Simulation summary

compound  symmetry  system  method  cell volume per atom [Å³/atom]  observed
Mn5Si3  P63/mcm  -1% biaxial strain in the (0001) plane  GGA-PBEsol  10.7  unstrained Mn5Si3 (P63/mcm): volume 12.38 Å³/atom (diffraction)
ZnCoBa2O2S2  P3m1  -  MACE-MPA-0 (machine-learned potential)  22.0  -